Calculated properties

| Formula | Symmetry | Functional | Shear modulus G [GPa] | Modulus of elasticity [GPa] | expt. |
|---|---|---|---|---|---|
| Sc2Ti2C3 | C2/m | DFT (r2SCAN) | 112 | 269 | - |
| C54 TiSi2 | Fddd | DFT (r2SCAN) | 122 | 287 | shear modulus = 116.9 GPa (single crystal, Hill average of Nakamura's measured elastic constants), Young's modulus = 270 GPa (orthorhombic) |